First-principles data

We ran r2SCAN on IrOs2O6 (P42/mnm) and found that its modulus of rigidity is 104 GPa and its Young's modulus is 280 GPa.
We ran r2SCAN on B1 Be2 Na1 O4 (I-42m, #121) and found that its volume is 7.6 Å3/atom.
We ran r2SCAN on UMnPt6 (P4/mmm) and found that its largest atomic magnetic moment is 4.30 μ_B, its magnetization is 0.52 T, its absolute spin polarisation at the Fermi level is 55 % and its E(lowest non-FM order) − E(FM) is 19 meV per magnetic atom.
When Gd1 O4 Rb2 Sc1 (P2/m, #10) is calculated with an estimate of Ce³⁺'s light (PBEsol ΔSCF and a learned potential's force constants, scaled to measurement), the estimated Ce³⁺ 5d→4f emission energy is 1.86 eV.
We ran HSE06 on Hf31 O64 W1 (P-42m, #111) and found that its calculated energy band gap is 3.25 eV.
We ran r2SCAN+rVV10 on Ba1 Ga1 Li1 Mg1 N4 Si1 (I-4, #82) and found that its bulk modulus B0 is 119 GPa.
We ran r2SCAN, against HSE06's band edges on In at the Ge position in As4 Ge5 (C2/m, #12) and found that its donor transition level below the conduction band minimum is 1.87 eV, its ionisation energy of the In acceptor (EA − E_VBM) is 0.47 eV and its min(ET − EV, EC − ET) for the deepest defect level is 0.47 eV.
When La3 Mo1 O6 (R-3, #148) is calculated with r2SCAN+U+rVV10, the modulus of rigidity is 36 GPa and the Young's modulus is 98 GPa.
We ran r2SCAN on CeGdN2 (R-3m) and found that its calculated energy band gap is 0.00 eV.
When Cu1 Pd1 Sc3 (110) (P4/nmm, #129) is calculated with r2SCAN, the WF is 3.42 eV.
We ran HSEsol on O6 Sn1 Ti2 (P-31m, #162) and found that its calculated energy band gap is 3.55 eV.
We ran HSEsol on anhydrite (CaSO4) (Cmcm) and found that its formation enthalpy is -2.39 eV/atom. Measurements on it find a formation enthalpy of -1434.5 kJ/mol (anhydrite, 298 K).
When the (01-15) surface of MoSeS (P3m1) is calculated with r2SCAN+rVV10 (remark: may be polar), the surface energy γ is 1.13 J m-2.
We ran r2SCAN+rVV10 on Al1 Na1 Pt2 (P4/mmm, #123) and found that its volume is 15.9 Å3/atom.
When Na4 O5 U1 (I4/m, #87) (face: (0 0 1)) is calculated with r2SCAN, the {001} Wulff area fraction is 28 %.
We ran r2SCAN on Zr2N2Po (P42/nmc) and found that its modulus of rigidity is 39 GPa and its Young's modulus is 104 GPa.